When CuGeO2 [P4/nmm] is calculated with vdW-DF-C09 (remark: doubtful: it includes the strain energy of another functional's geometry), the formation enthalpy is -0.92 eV atom⁻¹.

In the lab, InAs (F-43m) shows a shear modulus of 29.5 GPa (isotropic average of measured elastic constants), a Young's modulus of 76 GPa (polycrystal), a C11 of 83.29 GPa (zinc blende, 300 K), a C12 of 45.3 GPa, a C44 of 39.5 GPa (cubic, single crystal, 298 K) and a Poisson's ratio of 0.3. We ran PET-MAD-S 1.6 (machine-learned potential) on InAs and found that its polycrystalline shear modulus in the Voigt-Reuss-Hill approximation is 23.46 GPa, its VRH Young's modulus is 61.63 GPa, its c11 is 74.41 GPa, its c12 is 45.51 GPa, its c44 is 32.46 GPa and its Poisson's ratio (Voigt–Reuss–Hill average) is 0.314.

When TiSi2N4 [I-42d] is calculated with PBE, the theoretical energy gap is 2.08 eV.

When ordered In0.5Ga0.5N [Pmn21] is calculated with LDA, the volume per atom is 12.9 Å^3/atom.

When GeTe [F-43m] is calculated with r2SCAN, the density of states within about 0.4 eV of the Fermi energy is 0.222 states/eV per atom.

When ZnPbS2 [P3m1] is calculated with r2SCAN, the directional harmonic mean hole mass ⟨1/mh*⟩⁻¹ is 0.581 m0.

We ran PBE on VYO2Se2 [P-4m2] (pressurized to 3 GPa) and found that its lattice parameter a is 3.602 Å, its lattice parameter c is 8.721 Å, its volumetric mass density is 4.841 g/cm3, its nearest-neighbor distance averaged over all atoms is 2.228 Å, its min. O–1NN distance is 2.133 Å and its maximum first-shell bond length around oxygen is 2.133 Å.

When Pd4Cu5Sn3 [P3m1] is calculated with LDA, the volume per atom is 14.4 Å^3/atom.

When NaSbO2 [P4mm] ((110)-plane biaxial strain: -2%) is calculated with PBEsol (remark: doubtful), the mean biaxial stress (tension positive) is -2.794 GPa.

We ran HSE06@PBE on Al3YO6 [R3] and found that its theoretical lowest direct bandgap is 7.115 eV.

When ordered Sn0.5Si0.5O2 [P2] is calculated with rigid-ion Morse (force field), the volume per atom is 16.0 Å^3/atom.

When GeBi3SbTe7 [P3m1] is calculated with r2SCAN, the directional harmonic mean hole mass ⟨1/mh*⟩⁻¹ is 0.066 m0.

We ran PBE+D3(BJ) on CdHg2Zn3Te6 [Cm] (remark: doubtful: it includes the strain energy of another functional's geometry) and found that its formation enthalpy is -0.27 eV atom⁻¹.

We ran PBEsol on Ba2ZnWO6 [Fm-3m] (+2.4% uniaxial strain along [110], other dimensions held) (remark: doubtful) and found that its directional harmonic mean hole mass ⟨1/mh*⟩⁻¹ is 0.813 m0.

We ran LDA on SnSrAu2O4 [P-3m1] ((10-10)-plane biaxial strain: +2.4%) and found that its volume per atom is 16.7 Å^3/atom.

Experiment gives Zr5Si3 (P63/mcm) a density of 5.9 g/cm³ and a = 7.885, c = 5.558 Å (Mn5Si3 type). When D88 Zr5Si3 is calculated with PBEsol, the volumetric mass density is 5.976 g/cm3, the nearest-neighbor distance averaged over all atoms is 2.727 Å, the lattice parameter a is 7.932 Å, the lattice parameter c is 5.511 Å and the d_avg (Zr site to first-shell neighbours) is 3.096 Å.

We ran r2SCAN on TlScS2 [P63/mmc] and found that its volume per atom is 23.2 Å^3/atom.

We ran revPBE on TiBaO3 [Amm2] ((100)-plane biaxial strain: +2.4%) and found that its lowest optical phonon frequency at Γ (imaginary shown as negative) is 125.7 cm^-1.

Measurements on Si3N4 (P63/m) find a formation enthalpy of -828 kJ/mol (powder, 298.15 K, fluorine combustion calorimetry). When β-Si3N4 [P63/m] (relaxed from P63) is calculated with PBE+D3(BJ) (remark: doubtful: it includes the strain energy of another functional's geometry), the formation enthalpy is -1.21 eV atom⁻¹.

We ran PBEsol on SnSiGeO6 [P1] ((010)-plane biaxial strain: +0.8%) and found that its maximum first-shell bond length around tin is 1.950 Å and its strain perpendicular to the (010) plane is -0.764 %.

When ordered Sn0.875Si0.125 [Cm] is calculated with PBE, the formation enthalpy is 0.08 eV atom⁻¹.

We ran optB88-vdW on ordered Na0.5Li0.5TaO3 [R32] (remark: doubtful: it includes the strain energy of another functional's geometry) and found that its formation enthalpy is -2.98 eV atom⁻¹.

When Sn2NiCu3Ag2 [Pm] is calculated with PBE, the formation enthalpy is 0.05 eV atom⁻¹.

We ran PBE on Ga3N2As [P3m1] and found that its volume per atom is 15.6 Å^3/atom.